Task: estimate the PBEsol result for Re substituting for Ge (site 1 of 3) in CaGe2O5 [P-1] (1 in 8) (remark: doubtful).
Answer: computed widest gap near the Fermi level 1.856 eV

Task: estimate the r2SCAN+D3(BJ) result for Ag2InGaTe4 [I-42m].
Answer: computed widest gap near the Fermi level 0.230 eV and computed gap between filled and empty levels 0.230 eV
When AgGa0.5In0.5Te2 (alloy, I-42d) is measured, the band gap is 1.16 eV (film, 295 K, optical absorption edge).

Task: estimate the HSE06 result for tetragonal ordered In0.8Al0.2Sb [I-4m2].
Answer: computed widest gap near the Fermi level 0.661 eV and computed gap between filled and empty levels 0.661 eV

Task: estimate the PBEsol result for N substituting for O in Li6CoO4 [P42/nmc] (1 in 16) (remark: doubtful).
Answer: computed widest gap near the Fermi level 0.354 eV

Q: What does HSE06 give for the neutral O self-interstitial (O_i) in α-UH2O4 (56-atom simulation cell)?
A: The computed widest gap near the Fermi level is 3.675 eV and the computed gap between filled and empty levels is 3.675 eV.

Q: What does HSE06 give for the neutral Mg self-interstitial (Mg_i) in rhombohedral Mg2RhBiO6 [R3] (40-atom simulation cell)?
A: The computed widest gap near the Fermi level is 2.091 eV and the computed gap between filled and empty levels is 0.039 eV.

Q: What does v2-sregTM give for Cu2HfSe3 [P21/m]?
A: The computed widest gap near the Fermi level is 0.449 eV and the computed gap between filled and empty levels is 0.449 eV.

Q: What does revPBE0 give for a neutral Al-site vacancy (VAl) (site 1 of 2) in monoclinic MgAl4O7 [C2/c] (48-atom simulation cell)?
A: The computed widest gap near the Fermi level is 3.267 eV, the computed gap between filled and empty levels is 3.010 eV, the net spin moment of the cell is 3 μB and the largest spin moment on one atom is 0.809 μB.

Q: What does r2SCAN+D4 give for Se substituting for O (2-fold site) in CuSO3 [C2/m] (1 in 18)?
A: The computed widest gap near the Fermi level is 2.341 eV and the computed gap between filled and empty levels is 0.750 eV.

Task: estimate the HSE06 result for P on the Te site (PTe) (site 2 of 4) in monoclinic Sb6S2Te7 [C2/m] (1 out of 21) (remark: doubtful: the cells may differ in a second way, such as a distortion that only some of them made, so their differences needn't come from the stated change).
Answer: computed widest gap near the Fermi level 0.443 eV

Task: estimate the AM05 result for Mg3CdZn4O8 [P3m1].
Answer: computed widest gap near the Fermi level 0.723 eV and computed gap between filled and empty levels 0.723 eV

Q: What does r2SCAN+rVV10 give for the neutral Bi self-interstitial (Bi_i) in monoclinic FeBi2F8 [C2/m] (33-atom simulation cell)?
A: The computed widest gap near the Fermi level is 0.687 eV and the computed gap between filled and empty levels is 0.173 eV.

Q: What does r2SCAN give for Sn substituting for V (site 2 of 2) in YInV2O8 [I-4m2] (1 in 6)?
A: The computed widest gap near the Fermi level is 3.124 eV and the computed gap between filled and empty levels is 0.000 eV.

Q: What does HSE06 give for a neutral O interstitial defect (O_i) in orthorhombic Ga2Al5As7 [Imm2] (28-atom simulation cell)?
A: The computed widest gap near the Fermi level is 2.040 eV and the computed gap between filled and empty levels is 2.040 eV.

Task: estimate the HSE06 result for Cd on the Hg site (CdHg) (site 3 of 5) in trigonal Hg5ZnTe6 [P3m1] (1 out of 15).
Answer: computed widest gap near the Fermi level 0.217 eV and computed gap between filled and empty levels 0.217 eV

Task: estimate the vdW-DF2 result for tetragonal BaLa2ZnS5 [I4/mcm].
Answer: computed widest gap near the Fermi level 1.576 eV and computed gap between filled and empty levels 1.576 eV

Task: estimate the HSE06 result for neutral antisite Al on the As sublattice (AlAs) (site 1 of 3) in monoclinic Ga2Al4As3Sb3 [Pm] (24-atom simulation cell).
Answer: computed widest gap near the Fermi level 0.515 eV and computed gap between filled and empty levels 0.000 eV

Q: What does B3LYP give for Ta on the Sn site (TaSn) in tetragonal ordered CdSn0.5Si0.5As2 [I-4] (1 out of 4) (remark: doubtful)?
A: The computed widest gap near the Fermi level is 0.831 eV.

Task: estimate the HSE03 result for S on the O site (SO) (4-fold site) in trigonal BaCa2MgSi2O8 [P-3] (S doping level: 4.17%).
Answer: computed widest gap near the Fermi level 5.854 eV and computed gap between filled and empty levels 5.854 eV

Task: estimate the HSE06 result for orthorhombic ordered Ga0.625Al0.375Sb [Amm2].
Answer: computed widest gap near the Fermi level 1.199 eV and computed gap between filled and empty levels 1.199 eV

Task: estimate the WC result for As on the Te site (AsTe) in orthorhombic AgGaSeTe [I212121] (1 out of 8).
Answer: computed widest gap near the Fermi level 0.328 eV and computed gap between filled and empty levels 0.000 eV

Task: estimate the PBE0+SOC result for Pt substituting for Pd in pyrite-type PdN2 [Pa-3] (1 in 16) (remark: doubtful: the cell isn't fully relaxed).
Answer: computed widest gap near the Fermi level 1.182 eV and computed gap between filled and empty levels 1.182 eV

Q: What does rVV10 give for monoclinic Ge2VF8 [C2/m] (remark: doubtful)?
A: The computed widest gap near the Fermi level is 0.880 eV.

Task: estimate the PBEsol result for monoclinic ordered CdS0.2Te0.8 [Cm].
Answer: computed widest gap near the Fermi level 0.461 eV and computed gap between filled and empty levels 0.461 eV

Task: estimate the HSE06 result for In4Ga3P2As5 [R3m].
Answer: computed widest gap near the Fermi level 0.498 eV and computed gap between filled and empty levels 0.498 eV

Task: estimate the r2SCAN+SOC result for Ga on the Zn site (GaZn) (site 3 of 3) in monoclinic Be2Cd2Zn3S7 [Cm] (1 out of 6).
Answer: computed widest gap near the Fermi level 2.096 eV and computed gap between filled and empty levels 0.000 eV

Q: What does EV93 give for neutral antisite Si on the Ge sublattice (SiGe) (site 4 of 7) in monoclinic ordered Ge0.7Si0.3 [Cm] (30-atom simulation cell)?
A: The computed widest gap near the Fermi level is 0.807 eV and the computed gap between filled and empty levels is 0.807 eV.

Task: estimate the HSE06 result for Ni on the Ga site (NiGa) in InGaO3 II (1 out of 8) (remark: doubtful).
Answer: computed widest gap near the Fermi level 1.653 eV
As measured, undoped InGaO3 (β-Ga2O3 type, C2/m) has a band gap of 3.3 eV (approximate).

Q: What does r2SCAN give for tetragonal K4Ru2OCl10 (potassium μ-oxo-bis(pentachlororuthenate(IV))) [I4/mmm] (remark: doubtful: the cells may be in different spin or electronic states, so their differences needn't come from the stated change)?
A: The computed widest gap near the Fermi level is 1.231 eV and the computed gap between filled and empty levels is 0.789 eV.

Task: estimate the revM11 result for a neutral Cl-site vacancy (VCl) in trigonal CsAgSnCl6 [P312] (27-atom simulation cell) (remark: doubtful).
Answer: computed widest gap near the Fermi level 5.928 eV

Task: estimate the HSE06 result for Bi on the Sn site (BiSn) in cubic Sn6SiO8 [F-43m] (Bi doping level: 16.7%) (remark: doubtful).
Answer: computed widest gap near the Fermi level 0.401 eV

Task: estimate the AK13 result for vanadium on the Hf site in tetragonal hafnium oxide (1 out of 16) (remark: doubtful).
Answer: computed widest gap near the Fermi level 1.995 eV
Measurements on HfO2 (phase not stated) find a band gap of 6.0 eV (gate oxide).